DFT results

VNiGe in Pnma | r²SCAN | maximum local moment m_max: 1.72 Bohr magnetons | saturation magnetization: 0.00 T | unsigned degree of spin polarisation at E_F: 0.00 % | energy by which FM order is favored over the best competing order: -109 meV per magnetic atom
FeB in Cmcm | r²SCAN | maximum local moment m_max: 1.99 Bohr magnetons | saturation magnetization: 1.39 T | unsigned degree of spin polarisation at E_F: 47.7 % | energy by which FM order is favored over the best competing order: 40 meV per magnetic atom [experiment: FeB (Pnma): ordered moment 1.1 μB (for Fe, 4 K, magnetisation); FeB (beta-FeB type, Pnma): saturation moment per atom 0.55 μB (4 K, magnetometry)]